Calculated properties

PBE predicts that L12 HfIr$_3$ has a mean atomic volume of 16 Å³/atom. As measured, it has a volume of 15.13 Å³/atom (diffraction). PBEsol gives monoclinic HfZr$_2$SiO$_8$ [Cm] an average electron effective mass of 0.94 m_e. PBEsol gives rhombohedral AgLuS$_2$ [R$\bar{3}$m] a theoretical density of 7.300 g/cc, an avg. NN distance r$_{NN}$ of 2.690 Å, a unit-cell edge length a of 3.891 Å, a c-axis length of 18.06 Å and an average Ag-site bond length (6 nearest neighbors) of 2.734 Å. PET-OMat-S+D3(BJ) (machine-learned potential) predicts that β-Ge$_3$N$_4$ [P6$_3$/m] has a ΔE$_f$ of -0.2 eV atom⁻¹. In experiments on Ge3N4 (phase not stated), the formation enthalpy is -15.1 kcal/mol (298 K). SevenNet-l3i5+D3(BJ) (machine-learned potential) gives CO2 [P3221] (at 7.5 GPa) a mean atomic volume of 7 Å³/atom. Measurements on CO2 (Pa-3) at ambient pressure find a volume of 14.82 Å³/atom (150 K, diffraction). optB86b-vdW gives orthorhombic BaSrZr$_2$O$_6$ [Amm2] (+3% shear, axes [010] and [001]) (remark: doubtful) a hole effective mass (harmonic mean over directions) of 1.468 m_e. r²SCAN gives orthorhombic Zr$_2$NiAuIn [Cmmm] (+3.6% shear, axes [001] and [010]) a calculated bandgap energy of 0.0 eV. LDA predicts that rhombohedral Mo$_2$PTe$_2$ [R$\bar{3}$m] has a magnetic moment of 0.0 μB/atom. r²SCAN+rVV10 predicts that monoclinic Sr$_2$SiN$_2$Cl$_2$ [C2/m] has a ΔE$_f$ of -1.7 eV atom⁻¹. PBEsol predicts that cubic perovskite RbZnF$_3$ [Pm$\bar{3}$m] (+2.25% shear, axes [110] and [001]) has an avg. NN distance r$_{NN}$ of 2.221 Å, a minimum distance from F to its nearest neighbors of 2.055 Å and a largest F–ligand distance in the first coordination shell of 2.055 Å. LDA predicts that Ca4GeBr4 [P-43m] has a ΔE$_f$ of -1.5 eV atom⁻¹. MEAM (force field) predicts that AlN (-2.25% [11$\bar{2}$0] uniaxial strain, lateral dimensions fixed) has a ΔE vs. the undeformed cell of 5.756 meV/atom and a σ (uniaxial, tension positive) of -8.099 GPa. PBEsol gives trigonal InNbC$_2$ [P3m1] (P3m1-type order, 25% pairs of dissimilar atoms) an average DOS within approximately ±0.4 eV of the Fermi level of 0.336 states/eV per atom and a relative energy vs. P63mc ordering of 35.07 meV/atom. PBEsol predicts that CaPbPt6O8 [Pm-3] has an average DOS within approximately ±0.4 eV of the Fermi level of 0.218 states/eV per atom. TPSS predicts that Mg14AgSb [P-6m2] (-2% uniaxial strain along [0001]) has a calculated bandgap energy of 0.0 eV. PBE+D3(BJ) predicts that monoclinic W$_2$Re$_2$Se$_7$Te [Pm] has a unit-cell edge length a of 5.815 Å, a lattice parameter b of 3.239 Å, a c-axis length of 12.97 Å, a theoretical density of 9.654 g/cc, an avg. NN distance r$_{NN}$ of 2.536 Å and a conventional unit cell angle β of 90.27 deg. rev-vdW-DF2 gives hexagonal InScO$_3$ [P6$_3$/mmc] (at 3 GPa) a calculated minimum direct band gap of 2.444 eV. PBEsol+D3 predicts that AlBN2 [P-4m2] (+1% biaxial strain in the (100) plane) (remark: doubtful) has a hole effective mass (harmonic mean over directions) of 0.724 m_e. PET-OMAD-S (machine-learned potential) gives hexagonal Hf$_3$Si$_3$N$_8$ [P$\bar{6}$] a mean atomic volume of 13 Å³/atom. PBE predicts that monoclinic GeHf$_5$N$_8$ [Pm] (remark: doubtful: it includes the strain energy of another functional's geometry) has a ΔE$_f$ of -1.2 eV atom⁻¹. PBEsol predicts that orthorhombic Ag$_2$In [Amm2] has a calculated bandgap energy of 0.0 eV. LDA predicts that In4PAs3 [Pmm2] has a mean atomic volume of 27 Å³/atom. HSE06 gives a 2D sheet of MoS$_2$ an IP of 6.4 eV. rev-vdW-DF2 predicts that Ta2Si4C5Ge [P3m1] has a theoretical density of 6.680 g/cc, an avg. NN distance r$_{NN}$ of 1.974 Å, a unit-cell edge length a of 3.120 Å, a c-axis length of 17.90 Å and an average distance from the Ta site to its first coordination shell of 2.084 Å.